DFT results

Task: estimate the GGA-PBE result for Sc3GeO [No. 221].
Answer: volume 16.4 Å³/atom

Task: estimate the GGA-PBE result for Ni3Ta3B2P [No. 174].
Answer: volume 11.8 Å³/atom

Q: What does r²SCAN give for Ti3Co2Ni4Sn3 [P-3m1]?
A: The volume is 14.0 Å³/atom.

Q: What does r²SCAN give for Ti2Ni-type CoHf2 (non-spin-polarized)?
A: The volume is 17.8 Å³/atom.

Task: estimate the r²SCAN result for PdCdK2F6 [No. 225].
Answer: volume 16.3 Å³/atom

Task: estimate the r²SCAN+U result for Fe3Li5O8 [No. 22].
Answer: volume 8.7 Å³/atom

Task: estimate the r²SCAN result for TiCrTe2 [No. 164].
Answer: volume 23.5 Å³/atom

Q: What does r²SCAN give for ZnAu3 [No. 74]?
A: The volume is 16.7 Å³/atom.
When ZnAu3 (Cmce) is measured, the volume is 16.26 Å³/atom (diffraction).

Q: What does r²SCAN give for Cd4OF6 [No. 111]?
A: The volume is 14.0 Å³/atom.
Experimentally, Cd4OF6 (P42/nmc) has a volume of 13.82 Å³/atom (293 K, diffraction).

Q: What does r²SCAN give for Co3GeSi2 [No. 26]?
A: The volume is 12.0 Å³/atom.

Q: What does r²SCAN0 give for ScLuF6 [No. 225]?
A: The volume is 17.7 Å³/atom.

Task: estimate the r²SCAN+rVV10 result for LaCa3Sb3 [No. 161].
Answer: volume 31.0 Å³/atom

Q: What does HSE give for rutile CrO2 [No. 136]?
A: The volume is 9.3 Å³/atom.
Experiment gives CrO2 (P42/mnm) a volume of 9.50 Å³/atom (diffraction).

Q: What does r²SCAN give for Cu2Co15Y2 [No. 12]?
A: The volume is 12.7 Å³/atom.

Task: estimate the r²SCAN+rVV10 result for CuMg2O2Cl2 [I4/mmm].
Answer: volume 15.0 Å³/atom

Q: What does r²SCAN+U give for LiFe(PO4)F [P-1]?
A: The volume is 10.9 Å³/atom.